Experiment gives Cd2BaAs2 (P-3m1) a band gap of 0.73 eV (powder, photoluminescence). r2SCAN meta-GGA predicts that tetragonal Cd<sub>2</sub>BaAs<sub>2</sub> (I4/mmm) has a calculated band gap of 0.30 eV.

r2SCAN meta-GGA predicts that trigonal AlLi<sub>2</sub>KF<sub>6</sub> (P312) has a density of 2.47 g/cm³ and a cohesive energy of 4.74 eV/atom.

r2SCAN meta-GGA gives rhombohedral UThAs<sub>2</sub> (R-3m) (remark: the magnetic order is undecided) a largest atomic moment of 2.39 μB, a magnetisation of 0.29 T, a size of the spin polarisation at Fermi level of 37 % and a lead of parallel spins over the best other order of 3 meV per magnetic atom.

DD-r2SCANH gives orthorhombic B<sub>4</sub>O<sub>5</sub>F<sub>2</sub> (Pna2<sub>1</sub>) an excess of the least direct gap over the band gap by DD-r2SCANH of 0.00 eV.

r2SCAN meta-GGA predicts that monoclinic K<sub>3</sub>CaP<sub>2</sub>O<sub>8</sub> (C2/m) has a volume of 14.8 Å³ per atom.

r2SCAN+U predicts that orthorhombic Ti<sub>2</sub>KF<sub>7</sub> (Fmmm) has a volume of 11.8 Å³ per atom.

r2SCAN meta-GGA predicts that PbBrF (Pnma) has a density of 7.16 g/cm³ and a cohesive energy of 3.51 eV/atom.

r2SCAN+rVV10 gives orthorhombic AlCsAs<sub>2</sub>S<sub>5</sub> (C222<sub>1</sub>) a volume of 30.2 Å³ per atom.